DFT results

We ran r2SCAN meta-GGA on a (10-11) slab of rhombohedral ZnCaBa$_4$Se$_2$O$_{12}$ in No. 166 (remark: may be polar) and found that its surface energy is 1.05 J/m².

We ran HSE06 hybrid DFT on Ba2BiTaO6 in C2/m and found that its computed band gap is 3.54 eV. Experiment gives Ba2BiTaO6 (R-3) a band gap of 3.2 eV (film, 40 nm, optical absorption).

When Zn on In's site in InSeCl in P21/c is calculated with the study of a defect (r2SCAN+rVV10, against HSE06's band edges), the peak energy of the acceptor's emission is 1.35 eV and the defect's formation energy in mid-gap, under the growth that favours it is 0.57 eV.

When tetragonal V$_2$Ac$_3$N$_6$ in No. 139 is calculated with r2SCAN meta-GGA, the volume is 15.0 Å³ per atom.

We ran r2SCAN meta-GGA on monoclinic Ti$_3$Hf$_3$N$_5$ in No. 8 and found that its net magnetic moment is 0.00 μB per atom.

When BaNiGeO in P4/nmm is calculated with r2SCAN+rVV10, the formation energy is -1.50 eV per atom.

When monoclinic Cs$_5$As$_3$O$_{10}$ in No. 15 is calculated with DD-r2SCANH with spin-orbit coupling, the excess of the least direct gap over the band gap by DD-r2SCANH is 0.00 eV.

When GaCrO4 in Cmcm is calculated with r2SCAN+U, the formation energy is -1.83 eV per atom.

When tetragonal TcPb$_{15}$O$_{16}$ in No. 107 is calculated with r2SCAN meta-GGA, the volume is 21.1 Å³ per atom.

When Ta4VSi3 in I4/mcm is calculated with DFT (PBEsol), the formation energy is -0.66 eV per atom.

When tetragonal AlZn$_4$Be$_{14}$Au$_{16}$Ir$_{10}$ in No. 87 is calculated with r2SCAN meta-GGA, the shear modulus is 58 GPa and the Young's modulus is 156 GPa.

We ran r2SCAN meta-GGA on trigonal TcV$_2$ in No. 164 and found that its shear modulus is 101 GPa and its Young's modulus is 267 GPa.